PBEsol gives In<sub>3</sub>Al<sub>2</sub>P<sub>3</sub>As<sub>2</sub> [R3m] (pressurized to 1.5 GPa) a volume of 23.8 Å³/atom.
HSE06 predicts that Mg<sub>2</sub>YPt<sub>2</sub> [I4/mmm] has a density of states within about 0.2 eV of the Fermi level of 0.372 states/eV per atom.
PBEsol gives Ba<sub>4</sub>RhAsBr<sub>2</sub> [P2/m] a mean electron effective mass of 0.44 m_e.
SCAN gives HfIrSn [F-43m] a density of states within about 0.2 eV of the Fermi level of 1.216 states/eV per atom and a mean Fermi velocity of 2.830 10⁵ m/s.
mBEEF gives Sr<sub>2</sub>Se<sub>3</sub> [I4<sub>1</sub>md] (pressurized to 4 GPa) a volume of 26.7 Å³/atom.
HSEsol+SOC predicts that Cd<sub>3</sub>Zn<sub>4</sub>S<sub>7</sub> [R3m] has a calculated band gap of 2.35 eV.
WC gives beta-molybdenum monoboride [Cmcm] a density of states within about 0.2 eV of the Fermi level of 0.455 states/eV per atom and a mean Fermi velocity of 5.793 10⁵ m/s.
Stillinger-Weber (force field) gives sphalerite-type cadmium(II) telluride (applied [001]–[110] shear of +1.5%) an energy relative to the unstrained cell of 0.429 meV/atom and a shear stress of 0.266 GPa.
SOGGA gives L12-ordered Ni<sub>3</sub>Co (+2.4% biaxial strain parallel to (001), zero out-of-plane strain) a lowest optical phonon at the zone centre (negative if imaginary) of 188.3 cm⁻¹.
r2SCAN predicts that ordered GeS0.25Se0.25Te0.5 [R3m, rhombohedral] (pressure: 4.5 GPa) has a calculated smallest direct gap of 0.405 eV.
HISS gives Mn<sub>2</sub>Fe<sub>2</sub>N [P4/mmm] a calculated band gap of 0.00 eV.
HSE06 gives Mo<sub>2</sub>Pd<sub>5</sub>Ir [Amm2] (applied [100]–[001] shear of +3.38%) (remark: without LO-TO splitting) a highest zone-center phonon frequency of 240 cm-1.
PET-OMAD-S (machine-learned potential) gives Zr<sub>3</sub>Pt<sub>2</sub>RhZn<sub>3</sub> [P-62m] a formation energy of -0.78 eV/atom.
SCAN predicts that Ca<sub>2</sub>BiSb<sub>2</sub> [Immm] (ε<sub>biax</sub> = -2.4% in the (100) plane) has a density of states within about 0.2 eV of the Fermi level of 0.370 states/eV per atom.
HSE06 predicts that Y<sub>3</sub>Sc<sub>5</sub>O<sub>4</sub> [C2] has a density of states within about 0.4 eV of the Fermi level of 0.404 states/eV per atom and an energy of mixing from Sc2O and Y2O in the I41/amd structure of 47.66 meV/atom.
PBEsol predicts that Na<sub>2</sub>InScS<sub>4</sub> [P-3m1] (remark: without LO-TO splitting) has a highest zone-center phonon frequency of 357 cm-1.
As measured, unstrained SnS (alpha-SnS, orthorhombic Pnma) has a smallest direct gap of 1.3 eV (single crystal, 300 K, spectroscopic ellipsometry). HSE06 gives alpha-stannous sulfide [Pnma] (ε<sub>biax</sub> = -1% in the (100) plane) a calculated smallest direct gap of 1.690 eV.
RPA@r2SCAN gives fcc vanadium metal an energy relative to the bcc structure of 180.6 meV/atom.
r2SCAN predicts that TlCu<sub>3</sub>Se<sub>2</sub> [C2/m] has a lattice constant a of 14.90 Å, a lattice constant b of 3.912 Å, a lattice constant c of 8.643 Å, a density of 7.775 g/cm³, a mean distance to the nearest neighbour of 2.550 Å and a β of the conventional cell of 110.3 °.
rVV10 gives CaS<sub>2</sub>O<sub>6</sub> [R3] (remark: without LO-TO splitting) a highest zone-center phonon frequency of 1141 cm-1.
HSE06 gives LuCuSi [P6<sub>3</sub>mc] (ε<sub>biax</sub> = +1% in the (0001) plane) a lowest optical phonon at the zone centre (negative if imaginary) of 101.2 cm⁻¹.
r2SCAN predicts that ordered TiSi<sub>0.5</sub>Ge<sub>1.5</sub> [Amm2] has a formation energy of -0.22 eV/atom.
evGW@r2SCAN gives B<sub>7</sub>NP<sub>6</sub> [I-4m2] a calculated smallest direct gap of 1.458 eV.
EAM (force field) gives TiTa4 [R-3m] (-3.6% biaxial strain in the (0001) plane) a lowest optical phonon at the zone centre (negative if imaginary) of 104.4 cm⁻¹.